Computed values

TiNb2MoCo8 (P-4m2) (+1% biaxial strain in the (100) plane) was studied in PET-OMat-S (machine-learned potential), where its mean atomic volume equals 13 A^3/atom. Within PBEsol, ordered W0.5Mo0.5N (Imm2) (-1% uniaxial strain along [100]) is found to have a mean atomic volume of 10 A^3/atom. Within PET-MAD-S 1.6 (machine-learned potential), In3GaSb2P2 (Cmm2) (at 3 GPa) is found to have a mean atomic volume of 27 A^3/atom. Within PBE, WC-type vanadium mononitride is found to have a mean atomic volume of 9 A^3/atom. As measured, VN (Fm-3m) has a volume of 8.82 Å³/atom (293 K, diffraction).